Calculated properties

With GGA-PBEsol, we obtain for V6NiSi (space group #200) a lattice constant a of 4.632 Å, a density of 6.555 g/cm³ and a mean distance to the nearest neighbour of 2.371 Å.
With CHGNet 0.3.0 (machine-learned potential), we obtain for V5Ge3 (space group #193) (under biaxial strain of +1.5% in the (0001) plane) an energy relative to the unstrained cell of 3.393 meV/atom and a mean in-plane stress, positive in tension of 2.595 GPa.
Calculations on Cr2FeGa (space group #216) with BLYP (remark: doubtful) yield a density of states within about 0.2 eV of the Fermi level of 0.875 states/eV per atom, a mean Fermi velocity of 1.760 10⁵ m/s, a spin polarisation near the Fermi level of -89.24 % and a largest spin moment on one atom of 1.343 μB.
With GGA-PBEsol, we obtain for TiNb4 (space group #69) a density of states within about 0.2 eV of the Fermi level of 1.566 states/eV per atom.
Calculations on C12H8Br2AuN4 (space group #2) with LDA (remark: doubtful: it includes the strain energy of another functional's geometry) yield a formation energy of 0.02 eV per atom.
With PET-OMat-S+D3(BJ) (machine-learned potential), we obtain for carbonyl sulfide (COS) (space group #160) (0.5 GPa) a volume of 20.0 Å³ per atom.
With GGA-PBEsol, we obtain for MgBeCd4Se6 (space group #156) an electron effective mass of 0.09 electron masses.
Calculations on Zr2NbSnS8 (space group P2/m) with BEEF-vdW yield a calculated band gap of 0.00 eV.
Calculations on SbF4 (space group #1) with rev-vdW-DF2 yield a volume of 15.1 Å³ per atom. As measured, SbF4 (P21/c) has a volume of 15.59 Å³/atom (diffraction).
With r²SCAN, we obtain for SrPbF6 (space group R-3) a volume of 13.5 Å³ per atom. In experiments on SrPbF6 (P42/mmc), the volume is 15.20 Å³/atom (diffraction).
With rVV10, we obtain for C6H14O5 (space group C2) a volume of 7.7 Å³ per atom. Experimentally, it has a volume of 7.92 Å³/atom (296 K, diffraction).
Calculations on Cs3SeO4F (space group I4/mcm) with HSE yield a formation energy of -1.75 eV per atom.
Calculations on C16H12N8Se2 (space group #2) with SOGGA (remark: doubtful) yield an electron effective mass of 6.16 electron masses.
Calculations on MnPt7 (space group #139) with r²SCAN yield a density of states within about 0.2 eV of the Fermi level of 0.924 states/eV per atom, a spin polarisation near the Fermi level of 19.25 % and a largest spin moment on one atom of 4.065 μB.
With GGA-PBEsol, we obtain for Cu5Ag5Sn2 (space group #47) (in the Ag5Pd5Sn2 lattice) a density of states within about 0.4 eV of the Fermi level of 0.302 states/eV per atom.
Calculations on VPt4 (space group C2/m) with r²SCAN yield a formation energy of -0.39 eV per atom.